HSE06 predicts that barringerite (diiron phosphide) has a spin moment of iron of 3.07 μB. In the lab, it shows an ordered moment of 0.92 μB (single crystal, for Fe, 77 K, polarized neutron diffraction at liquid-nitrogen temperature).